We ran PBEsol on the (010) surface of MgY3Ir3Zn2 (Amm2) (18.3 Å film) and found that its γ_surf is 1.55 J/m2.
We ran HSE06 on a sheet of Tl2ZrBr6 (R-3) (1 layer) and found that its E_vac − E_CBM is 3.69 eV.
When a Br-for-I substitution (Br_{I}) (3-fold site) in orthorhombic europium(II) iodide (Pbca) (1 in 16) is calculated with MACE-MPA-0+D3(BJ) (machine-learned potential), the ΔE_sub is -0.47 eV.
When V15Co (Cmmm) is calculated with PBEsol, the electronic density of states near the Fermi level (within about 0.4 eV) is 1.419 states/eV per atom, the polycrystalline shear modulus in the Voigt-Reuss-Hill approximation is 35.77 GPa, the VRH-averaged elastic modulus E is 101.3 GPa and the polycrystalline Poisson's ratio ν (Hill average) is 0.417. Experimentally, V0.9375Co0.0625 (alloy, Im-3m) has a shear modulus of 52.5 GPa (ultrasonic pulse-echo).
We ran LDA on the (010) surface of ZnVO3 (Cmcm) (20.3 Å film) and found that its net magnetic moment μ is 0.20 Bohr magnetons per atom.
We ran r²SCAN on a neutral H interstitial in La6Sn2Te3S (P-1) (36-atom cell) and found that its maximum change in position of a host atom is 0.175 Å.
We ran HSE06 on an Au-for-Mg substitution (Au_{Mg}) in chalcopyrite magnesium silicon arsenide (1 in 16) and found that its computed largest gap near E_F is 0.983 eV, its net μ_spin per cell is 1 μ_B and its largest atomic spin magnetic moment is 0.159 μ_B. As measured, undoped MgSiAs2 (I-42d) has a band gap of 1.83 eV.
We ran r²SCAN on CoAuSn4 (P4/mmm) and found that its volume per atom is 22.1 Å³/atom.
When a neutral In vacancy in Mg4Pd3In (P4/mmm) (32-atom cell, from the pure elements) is calculated with r²SCAN (remark: doubtful), the energy of formation is 0.53 eV.
We ran mTASK on CaIn2Ga2 (I4/mmm) and found that its computed band gap E_g is 0.00 eV.
When TaTiRu2Ni2Pt2 (Cmmm) is calculated with r²SCAN, the computed band gap E_g is 0.00 eV.
When a neutral Pd interstitial (Pd_{i}) in PdIn (P6/mmm) (36-atom cell, In-rich) is calculated with PBEsol, the energy of formation is 0.87 eV.
We ran PBEsol on a (010)-oriented LaCrS3 surface (Pnma) (5.7 Å film) and found that its largest atomic spin magnetic moment is 2.573 μ_B.
We ran BEEF-vdW on Zr3MoAl2N2 (P3m1) (remark: doubtful: it includes the strain energy of another functional's geometry) and found that its enthalpy of formation is -0.83 eV/atom.
When Sc substituting for Ta in TiTaMoRu (F-43m) (1 in 8) is calculated with r²SCAN, the lattice parameter a is 6.297 Å, the average of the 8 shortest interatomic distances from the doping site is 2.765 Å and the relative variation of the volume per atom is 0.371 %.
When HfTi3C2As2 (P3m1) is calculated with HSE06 (remark: doubtful: it includes the strain energy of another functional's geometry), the enthalpy of formation is -1.03 eV/atom.